DFT results

Q: What does r²SCAN give for Ti4Ni4Ge7 (I4/mmm)?
A: The net spin moment is 0.00 μB/atom.

Q: What does r²SCAN+rVV10 give for AcAg2Bi2 (P4/nmm)?
A: The ΔHf is -0.39 eV atom⁻¹.

Q: What does r²SCAN+DMFT at 600 K with a fixed double counting give for LuRuGe2 (Pbam, orthorhombic)?
A: The magnetic-ion PDOS normalized to the total DOS at the poorer DMFT gap edge (0 when the gap is absent or determined by a wide band) is 0.00 %.

Task: estimate the r²SCAN+rVV10 result for Na2SnSe3 (P2_1/c, monoclinic).
Answer: net spin moment 0.00 μB/atom

Q: What does r²SCAN give for LaCuOS (P4/nmm, tetragonal)?
A: The V/N is 16.9 A^3/atom.
In the lab, it shows a volume of 17.00 Å³/atom (diffraction).

Q: What does r²SCAN+rVV10 give for P2Te3 (C2/m, monoclinic)?
A: The ΔHf is 0.14 eV atom⁻¹.

Q: What does r²SCAN give for Th3AlC3 (P4/mmm, tetragonal)?
A: The V/N is 19.0 A^3/atom.

Q: What does HSE give for SrLa2Se4 (I-42d, tetragonal)?
A: The net spin moment is 0.00 μB/atom.

Task: estimate the r²SCAN result for YNi3Si3 (I4/mmm, tetragonal).
Answer: net spin moment 0.00 μB/atom

Q: What does r²SCAN+rVV10 give for LiBiCl4 (Cmmm, orthorhombic)?
A: The V/N is 25.8 A^3/atom.

Q: What does r²SCAN give for Ti2Si (I4/mcm, tetragonal)?
A: The K0 is 149 GPa.

Q: What does GGA-PBEsol give for La3Ni2Ge2 (Immm, orthorhombic)?
A: The ΔHf is -0.65 eV atom⁻¹.